First-principles data

compound  symmetry  case  method  remark  result  experimental value
monoclinic MoW2Si6  C2/m  -3% equibiaxial strain in (001)  DFT-PBE  -  theoretical E_gap 0.00 eV  -
orthorhombic Au7Pd  Cmmm  -2% strain applied along the [100] axis  DFT-PBE  -  density of states within about 0.2 eV of the Fermi energy 0.325 states/eV per atom  -
trigonal sulfur  P3_121  +1.5% equibiaxial strain in (0001)  PBE+D3(BJ)  -  lattice parameter a 4.392 Å; c 4.400 Å; ρ_calc 2.173 g/cm^3; nearest-neighbor distance averaged over all atoms 2.076 Å; minimum distance from S to its nearest neighbors 2.076 Å; distance from S to its farthest first-shell neighbor 2.076 Å  unstrained S (S8 molecular solid, Fddd): density = 2.07 g/cm³ (298 K)
monoclinic copper germanium selenide  Cm  -  PBE+D3(BJ)  -  mean atomic volume 21.9 Å³/atom  Cu2GeSe3 (Cc): volume = 21.48 Å³/atom (293 K, diffraction)
Hf3ScTi4Si8  Pm  +1.6% biaxial strain in the (001) plane  DFT-PBEsol  -  mean atomic volume 16.1 Å³/atom  -
rock-salt yttrium monosulfide  Fm-3m  -  MACE-MPA-0 (machine-learned potential)  -  mean atomic volume 21.3 Å³/atom  volume = 20.65 Å³/atom (diffraction)
NiAl3  R-3m  +1.5% biaxial strain in the (0001) plane, other dimensions held  rSCAN  doubtful  mean Fermi speed 6.937 10⁵ m/s  -
antifluorite magnesium stannide  Fm-3m  under an applied pressure of 4 GPa  revTPSS  -  mean atomic volume 24.0 Å³/atom  Mg2Sn (Fm-3m) at ambient pressure: volume = 25.73 Å³/atom (diffraction)
hexagonal Al6CuNi  P-6m2  -  DFT (LDA)  -  mean atomic volume 14.5 Å³/atom  -
Al2PSb  R3m  Pm order with 50% unlike pairs  DFT-PBEsol  -  lattice parameter a 4.114 Å; c 20.13 Å; ρ_calc 3.485 g/cm^3; nearest-neighbor distance averaged over all atoms 2.449 Å  -
rhombohedral perovskite rubidium germanium iodide  -  -1.5% equibiaxial strain in (10-10)  rSCAN  -  mean atomic volume 43.0 Å³/atom  unstrained RbGeI3 (Pm-3m): volume = 43.07 Å³/atom (diffraction)
hexagonal SnSiC2  P6_3mc  -  DFT-PBEsol  -  static dielectric constant κ 12.1  -
wurtzite gallium arsenide  -  -  DFT-PBE  -  m_h* (harmonic average over directions) 0.085 m₀  GaAs (F-43m): hole mass = 0.5 m_e (298 K)
InGaP2  P4/mmm  -  DFT-r2SCAN  -  E_form 0.27 eV/atom  -
orthorhombic GaInAsSb  Pmm2  -2.4% strain applied along the [100] axis  DFT-PBE  -  distance from Sb to its farthest first-shell neighbor 2.807 Å; mean strain normal to the load axis 0.556 %  -
tetragonal SrBaH4  P4/mmm  -  DFT (LDA)  -  shear modulus (VRH average) 22.23 GPa; polycrystalline Young's modulus (Hill) 55.54 GPa; elastic stiffness constant C11 65.56 GPa; elastic stiffness constant C12 18.36 GPa; elastic stiffness constant C13 24.17 GPa  -
trigonal Ti2LuScO6  P-3m1  -  SevenNet-l3i5 (machine-learned potential)  -  mean atomic volume 12.0 Å³/atom  -
In3GaTe3Se  Immm  -  PET-OMAD-S (machine-learned potential)  -  bulk modulus B 49 GPa  -
trigonal AlNbTiC  P-3m1  -3% strain applied along the [0001] axis  PET-OMat-S (machine-learned potential)  -  mean atomic volume 14.2 Å³/atom  -
rhombohedral PbAs2O2Te2  R-3m  -  rVV10  without LO-TO splitting  highest phonon wavenumber at q = 0 (without LO–TO splitting) 326 cm^-1  -
rhombohedral phosphorus triiodide  R-3  under an applied pressure of 4 GPa  r2SCAN+D3(BJ)  -  lattice parameter a 6.700 Å; c 18.99 Å; ρ_calc 5.557 g/cm^3; (V − V_0)/V_0 -22.33 %  PI3 (hexagonal, P63) at ambient pressure: density = 4.18 g/cm³ (X-ray density)
tetragonal InPbRbP2  P-4m2  -  DFT-PBEsol  -  mean atomic volume 35.9 Å³/atom  -
tin selenide  -  2D sheet, strained +1.5% along both in-plane axes  DFT-HSE06  -  electron affinity 3.28 eV  -
CrMoO6  P4/mmm  -  PET-OMat-S (machine-learned potential)  -  mean atomic volume 13.4 Å³/atom  -